Computed values

1. Na2SnWO6 [R-3]: DFT-PBEsol formation energy from the elements -2.02 eV/atom
2. B1 erbium monoantimonide, under biaxial strain of -2% in the (111) plane: DFT-PBE average volume per atom 30.1 Å3/atom; vs lab value: unstrained ErSb (Fm-3m): volume = 28.46 Å³/atom (diffraction)
3. WO3 [P-421m]: MACE-MPA-0 (machine-learned potential) average volume per atom 14.5 Å3/atom; vs lab value: WO3 (P21/c): volume = 13.24 Å³/atom (diffraction)
4. RuMo2Si6 [P-3m1]: DFT-r2SCAN average volume per atom 15.3 Å3/atom